Simulation summary

Formula  Space group  System  Theory  Remark  Result  measured
perovskite potassium magnesium fluoride  -  under an applied pressure of 6 GPa  PBE  -  volume 13 Å³/atom  KMgF3 (Pm-3m) at ambient pressure: volume = 12.70 Å³/atom (diffraction)
Ga4Sb3P  P-43m  -  PBEsol  -  Vickers hardness (empirical estimate) 5.153 GPa; longitudinal speed of sound in a polycrystal 4.390 km/s; transverse speed of sound in a polycrystal 2.527 km/s; elastic Debye temperature 281.2 K  -
cubic boron nitride (BN)  F-43m  uniaxial strain ∥ [110]: -1.5%  HSE06@PBE  -  calculated smallest direct gap 10.36 eV  BN (hexagonal layered, P63/mmc): smallest direct gap = 6.36 eV (film, 300 K, photocurrent excitation spectroscopy)
antifluorite magnesium stannide  -  -  optB88-vdW  -  lowest optical phonon at the zone centre (negative if imaginary) 176.8 cm⁻¹  -
ε-Ti2N  P42/mnm  +3.6% biaxial strain in the (001) plane, other dimensions held  PBEsol  -  resistivity times mean free path, ρλ (along c) 8.002 10⁻¹⁶ Ω m²; energy relative to the unstrained cell 46.59 meV/atom; mean in-plane stress, positive in tension 15.65 GPa  -
CsAu3S2  P-3m1  -  SCAN  -  calculated smallest direct gap 2.413 eV  -
rutile rhodium dioxide  -  under an applied pressure of 6 GPa  PBEsol  -  volume 10 Å³/atom  -
fluorite-type strontium chloride  Fm-3m  (110)-plane biaxial strain: +1%  GW (G0W0 from PBE)  -  calculated band gap 7.7 eV  unstrained SrCl2 (Fm-3m): band gap = 7.5 eV (Cl K and L2)
cubic PtCu3  Pm-3m  (111)-plane biaxial strain: +1.5%, cell clamped out of plane  r2SCAN  -  resistivity times mean free path, ρλ (in the basal plane) 9.486 10⁻¹⁶ Ω m²; resistivity times mean free path, ρλ (along c) 8.079 10⁻¹⁶ Ω m²; energy relative to the unstrained cell 7.171 meV/atom; mean in-plane stress, positive in tension 5.891 GPa  -
zinc-blende BP  F-43m  at 4 GPa  GW (G0W0 from PBE)  -  calculated smallest direct gap 4.311 eV  BP (F-43m): smallest direct gap = 4.25 eV (film, photo- and electroreflectance)
hexagonal GeSiC2  P-6m2  uniaxial strain ∥ [1-100]: -2%  PBE+D3(BJ)  -  mean transverse strain 0.293 %  -
tetragonal Al2BP3  I-4m2  uniaxial strain ∥ [100]: +0.5%  LDA  -  hole mass (harmonic mean over directions) 0.335 m_e  -
tetragonal GaAlP2  P-4m2  (110)-plane biaxial strain: +3.6%  PBEsol  doubtful  mean in-plane stress, positive in tension 4.125 GPa  -
tetragonal Al3PAs2  I-4m2  -  PBEsol  -  formation energy -0.5 eV/atom  -
cubic Ti3AlB  Pm-3m  -  PET-OMAD-S (machine-learned potential)  -  volume 15 Å³/atom  -
tetragonal Sr2ZnN2  I4/mmm  -  WC  doubtful  hole mass (harmonic mean over directions) 0.787 m_e  -